[HSE06] KAcSeTe [R3m]: atomic volume = 38.1 Å^3/atom
[HSE06] MgTiNi [P4/nmm]: calculated bandgap energy = 0.00 eV
[r2SCAN] NpI3 [P63/m], (0001) facet, film thickness 9.1 Å (remark: not the ground state): surface energy per unit area = 0.04 J m⁻²
[r2SCAN] MgZrIrAl [F-43m], (110) surface, 11.3 Å film: calculated bandgap energy = 0.00 eV
[HSE06] MoO2, film, in (111) orientation,, about 8 Å thick, with selenium in place of the outermost oxygen (remark: doubtful: the run may have ended in a false, metastable or unconverged electronic or spin state): calculated bandgap energy = 0.83 eV
[PBEsol] Ti3Pt2NiAl3 [P-62m]: E_f = -0.81 eV per atom
[PBEsol] CaPdNiP2 [I-4m2], (100) facet, film thickness 4.0 Å: near-Fermi-level density of states (DOS, window half-width ≈ 0.2 eV) = 0.299 states/eV per atom
[r2SCAN] Cu2SiSeTe2 [Cmc21], (100) facet, film thickness 12.2 Å: mean nearest-neighbour distance = 2.417 Å, height difference between the highest and lowest nuclei in the film = 10.40 Å, min. internuclear distance = 2.372 Å
[HSE06] SrZn4Ge3 [P4/mmm]: K_0 = 63 GPa
[GAM] AgAlSeS [I212121]: orientationally averaged electronic relative permittivity ε_r,∞ = 5.572, directionally averaged long-wavelength refractive index = 2.360
[GAM] Ga2Al [P4/mmm] (remark: doubtful: it relaxed to a cell whose proportions differ from the given one's by over 8%): atomic volume = 18.3 Å^3/atom
[WC] Ba3Sr [P-6m2], La_Ba center (next to 12 Ba), sublattice concentration 1/27 (remark: doubtful: it includes the strain energy of another functional's geometry): energy of substitution = -0.20 eV
[r2SCAN] ReCr5 [P-1]: length of lattice vector a = 2.884 Å, cell parameter along the b axis = 4.778 Å, lattice constant c = 5.764 Å, crystal density = 10.31 g cm⁻³, mean nearest-neighbour distance = 2.465 Å, average distance between Re and its 14 nearest neighbours = 2.679 Å
[MS1] Rh2Pd3, film, in (0001) orientation,, ≈11-Å-thick layer, film plane {111} in the underlying cubic frame, outermost Rh exchanged for Cu: near-Fermi-level density of states (DOS, window half-width ≈ 0.2 eV) = 1.047 states/eV per atom
[r2SCAN] Ba2PdAg3Sb4 [P-4m2], Pb_Ag center (4-fold site), sublattice concentration 1/12: length of lattice vector a = 4.892 Å, lattice constant c = 11.30 Å, average distance from the dopant site to its 4 nearest neighbors = 2.982 Å, ΔV/V (per-atom volumes) = 1.511 %
[HSE12] BeCdZnTe3 [P3m1], (11-20) facet, film thickness 6.4 Å: calculated lowest direct band-gap energy E_dir = 2.881 eV
[rev-vdW-DF2] InGaS2 [P63mc], neutral In-on-Ga antisite, 32-atom cell, from the pure elements: energy of formation = 0.20 eV
[HSE06] YTlSSe [P63mc], (11-20) facet, film thickness 6.0 Å: calculated lowest direct band-gap energy E_dir = 2.548 eV
[LDA] Zr2TiS4Se2 [Cm] (remark: doubtful: the gap is so narrow that the bands may be inverted): electron effective mass = 0.67 m0
[HSEsol] La2MnNiO6 [P21/c], (010) facet, film thickness 10.8 Å: calculated bandgap energy = 2.39 eV [experimental value: La2MnNiO6 (P21/c): optical gap 1.42 eV (assuming direct allowed transitions, at an unstated temperature, from a Tauc plot of absorption, on a polycrystal)]
[OFR2] Sc3AuO [I4/mcm], neutral O vacancy, 30-atom cell: near-Fermi-level density of states (DOS, window half-width ≈ 0.4 eV) = 0.469 states/eV per atom
[HSE03] IrCo2Ni [P-6m2], (11-20) facet, film thickness 3.9 Å: near-Fermi-level density of states (DOS, window half-width ≈ 0.2 eV) = 0.312 states/eV per atom, spin polarisation near the Fermi level = -15.54 %, highest spin magnetic moment among all atomic sites = 2.308 Bohr magnetons
[PBEsol] Rb, (001) film, about 11 Å thick (remark: doubtful): near-Fermi-level density of states (DOS, window half-width ≈ 0.2 eV) = 1.152 states/eV per atom
[r2SCAN] Rh4Cu5 [I4/mmm], Al_Cu center (next to 4 Cu and 8 Rh), sublattice concentration 1/15: energy of substitution = -1.83 eV
[r2SCAN] PuGe3 [Pm-3m], (111) facet, film thickness 4.8 Å (remark: not the ground state; doubtful: it includes the strain energy of another functional's geometry): surface energy per unit area = 0.84 J m⁻²
[LDA] fluorite-type CoSi2: near-Fermi-level density of states (DOS, window half-width ≈ 0.4 eV) = 0.339 states/eV per atom
[HSE06] TiIr2RhAl4 [R-3m], In_Al center (8-fold site), sublattice concentration 1/16 (remark: not the ground state; doubtful: the cells may be in different spin or electronic states, so their differences needn't come from the stated change): near-Fermi-level density of states (DOS, window half-width ≈ 0.4 eV) = 0.195 states/eV per atom, spin polarisation near the Fermi level = 32.84 %, cell spin magnetic moment = 7.424 Bohr magnetons, highest spin magnetic moment among all atomic sites = 1.342 Bohr magnetons
[r2SCAN] Sc2S3 [Fddd], Pd_Sc center (site 1 of 2), sublattice concentration 1/16: length of lattice vector a = 7.421 Å, cell parameter along the b axis = 10.37 Å, lattice constant c = 22.07 Å, average distance from the dopant site to its 6 nearest neighbors = 2.516 Å, ΔV/V (per-atom volumes) = -0.568 %
[LDA] NaLiY2F8 [Cmcm], Va_F^0 center (next to 1 Li, 1 Na and 2 Y), 24 atoms per supercell, pure elements as reference (remark: doubtful: it includes the strain energy of another functional's geometry): energy of formation = 7.42 eV
[PBEsol+DMFT] Co3GaAl2In [C2/m]: largest screened d-shell local moment in the paramagnetic phase = 0.250 Bohr magnetons, largest instantaneous d-shell magnetic moment = 1.353 Bohr magnetons, mass enhancement m*/m = 1.564
[HSE06] SmRh2B2C [I4/mmm]: near-Fermi-level density of states (DOS, window half-width ≈ 0.2 eV) = 0.224 states/eV per atom, spin polarisation near the Fermi level = -2.34 %, highest spin magnetic moment among all atomic sites = 5.060 Bohr magnetons
[HSE06] Sc3Ru2Pt, film, in (101) orientation,, ≈12-Å-thick layer, film plane {310} in the underlying cubic frame, outermost Ru exchanged for Co: magnetic moment = 0.10 μB per atom